Calculated properties

PET-OMat-S (machine-learned potential) predicts that NbW2CN2 (space group P-6m2) has an elastic constant C44 of 203.0 GPa, a Poisson's ratio (Hill average) of 0.235, a longitudinal speed of sound in a polycrystal of 7.037 km/s, a transverse speed of sound in a polycrystal of 4.143 km/s and an elastic Debye temperature of 620.8 K.
PET-OMAD-S (machine-learned potential) gives akimotoite (MgSiO3) (space group R-3) (at 6 GPa) an elastic constant C44 of 116.5 GPa, a Poisson's ratio (Hill average) of 0.250, a longitudinal speed of sound in a polycrystal of 10.21 km/s, a transverse speed of sound in a polycrystal of 5.891 km/s and an elastic Debye temperature of 950.6 K. When MgSiO3 (R-3) at ambient pressure is measured, the C44 is 104 GPa (single crystal, Brillouin spectroscopy at room conditions). When MgSiO3 (akimotoite, R-3) at ambient pressure is measured, the Poisson's ratio is 0.24 and the transverse speed of sound is 5.89 km/s. When MgSiO3 (ilmenite, R-3) at ambient pressure is measured, the longitudinal speed of sound is 10.1 km/s (298 K, isotropic average from elastic moduli) and the Debye temperature is 943 K (from elastic constants, from room-temperature mean sound velocity).
PET-OMat-S (machine-learned potential) gives YGaN$_{2}$ (space group P$\bar{4}$m2) an elastic constant C44 of 24.28 GPa, a Poisson's ratio (Hill average) of 0.368, a longitudinal speed of sound in a polycrystal of 5.652 km/s, a transverse speed of sound in a polycrystal of 2.579 km/s and an elastic Debye temperature of 351.4 K.
EAM (force field) gives AlCuAg (space group P3m1) an elastic constant C44 of 32.80 GPa, a Poisson's ratio (Hill average) of 0.360, a longitudinal speed of sound in a polycrystal of 4.874 km/s, a transverse speed of sound in a polycrystal of 2.282 km/s and an elastic Debye temperature of 307.6 K.
PET-OMAD-S (machine-learned potential) gives matlockite-type CaFCl an elastic constant C44 of 34.16 GPa, a Poisson's ratio (Hill average) of 0.281, a longitudinal speed of sound in a polycrystal of 5.581 km/s, a transverse speed of sound in a polycrystal of 3.081 km/s and an elastic Debye temperature of 400.2 K.
PET-OMAD-S (machine-learned potential) predicts that TaSi$_{3}$C$_{4}$ (space group P3m1) has an elastic constant C44 of 57.15 GPa, a Poisson's ratio (Hill average) of 0.287, a longitudinal speed of sound in a polycrystal of 7.723 km/s, a transverse speed of sound in a polycrystal of 4.221 km/s and an elastic Debye temperature of 624.6 K.
PBEsol predicts that ordered Ga$_{0.5}$In$_{0.5}$As (space group P$\bar{4}$m2) has an elastic constant C44 of 40.73 GPa, a Poisson's ratio (Hill average) of 0.278, a Vickers hardness (empirical estimate) of 4.774 GPa, a longitudinal speed of sound in a polycrystal of 4.343 km/s, a transverse speed of sound in a polycrystal of 2.407 km/s and an elastic Debye temperature of 271.4 K.
PET-OMAD-S (machine-learned potential) predicts that Cd2ZnSe3 (space group I-4m2) has an elastic constant C44 of 26.04 GPa, a Poisson's ratio (Hill average) of 0.346, a longitudinal speed of sound in a polycrystal of 3.773 km/s, a transverse speed of sound in a polycrystal of 1.830 km/s and an elastic Debye temperature of 206.4 K.
AM05 gives rock-salt ScSb an elastic constant C44 of 22.49 GPa, a Poisson's ratio (Hill average) of 0.280, a longitudinal speed of sound in a polycrystal of 4.621 km/s, a transverse speed of sound in a polycrystal of 2.555 km/s and an elastic Debye temperature of 292.1 K.
MACE-MPA-0 (machine-learned potential) predicts that AlZrCSi (space group P4/mmm) has an elastic constant C44 of 9.97 GPa and a Poisson's ratio (Hill average) of 0.358.
PBEsol predicts that half-Heusler NiTiGe has an elastic constant C44 of 99.94 GPa, a Poisson's ratio (Hill average) of 0.262, a longitudinal speed of sound in a polycrystal of 6.421 km/s, a transverse speed of sound in a polycrystal of 3.644 km/s and an elastic Debye temperature of 493.9 K.
PBEsol predicts that HfSiC$_{2}$ (space group P$\bar{4}$m2) has an elastic constant C44 of 19.61 GPa, a Poisson's ratio (Hill average) of 0.397, a longitudinal speed of sound in a polycrystal of 5.543 km/s, a transverse speed of sound in a polycrystal of 2.288 km/s and an elastic Debye temperature of 328.4 K.